[LDA] Al2InP2Sb (space group P3m1): average volume per atom = 23.9 Å³/atom
[GFN1-xTB (tight binding)] B3 beryllium selenide: average volume per atom = 17.0 Å³/atom
[PBE] zinc-blende InP (space group F-43m): average volume per atom = 26.4 Å³/atom [expt.: volume = 25.27 Å³/atom (diffraction)]
[r2SCAN] caesium auride (CsAu) (space group Pm-3m): average volume per atom = 39.2 Å³/atom [expt.: volume = 38.60 Å³/atom (293 K, diffraction)]